{"compound": "trigonal tantalum nitride (Ta2N)", "space_group": "P-3m1", "system": "no spin", "method": "DFT (r2SCAN)", "volume [Å³/atom]": 13.3}
{"compound": "Rb7Bi6ScHf2O18", "space_group": "P-31m", "method": "DFT (r2SCAN)", "volume [Å³/atom]": 20.8}
{"compound": "trigonal yttrium gallium telluride (YGaTe)", "space_group": "P-3m1", "method": "DFT (r2SCAN)", "volume [Å³/atom]": 29.6}
{"compound": "monoclinic yttrium zirconium nitride (Y2Zr5N8)", "space_group": "C2/m", "method": "DFT (r2SCAN)", "volume [Å³/atom]": 13.4}
{"compound": "Er2RhSi3", "space_group": "P63/mmc", "method": "r2SCAN+rVV10", "volume [Å³/atom]": 18.3, "experiment": "volume 18.42 Å³/atom (diffraction)"}
{"compound": "tetragonal lithium nickel aluminum oxide (LiNiAlO4)", "space_group": "P4122", "method": "r2SCAN+U", "volume [Å³/atom]": 9.0}
{"compound": "hexagonal vanadium germanide (V7Ge4)", "space_group": "P63/mmc", "method": "DFT (r2SCAN)", "volume [Å³/atom]": 14.2}
{"compound": "cubic silver nickel cobalt sulfide (AgNiCo4S8)", "space_group": "F-43m", "method": "DFT (r2SCAN)", "volume [Å³/atom]": 15.6}
{"compound": "rhombohedral MnCoMgGeO6", "space_group": "R3", "method": "hybrid DFT (HSE06)", "volume [Å³/atom]": 9.7}
{"compound": "trigonal intermetallic Pt3Bi4", "space_group": "P-3m1", "method": "r2SCAN+D4", "volume [Å³/atom]": 24.5}
{"compound": "tetragonal ZrLuBa2HO5", "space_group": "I4mm", "method": "DFT (r2SCAN)", "volume [Å³/atom]": 15.5}
{"compound": "tetragonal gallium aluminum antimonide (GaAl3Sb4)", "space_group": "I-42m", "method": "DFT (r2SCAN)", "volume [Å³/atom]": 29.3}
{"compound": "rhombohedral cesium gallium arsenide (Cs3Ga13As10)", "space_group": "R-3", "system": "no spin", "method": "r2SCAN+rVV10", "volume [Å³/atom]": 24.4}
{"compound": "tetragonal Ga2ZnGeAs4", "space_group": "P-42c", "method": "r2SCAN+rVV10", "volume [Å³/atom]": 22.4}
{"compound": "monoclinic BiNa2SbSe4", "space_group": "P2/m", "method": "DFT (r2SCAN)", "volume [Å³/atom]": 26.4}
{"compound": "Al3Se2S", "space_group": "C2/m", "method": "hybrid DFT (HSE06)", "volume [Å³/atom]": 26.8}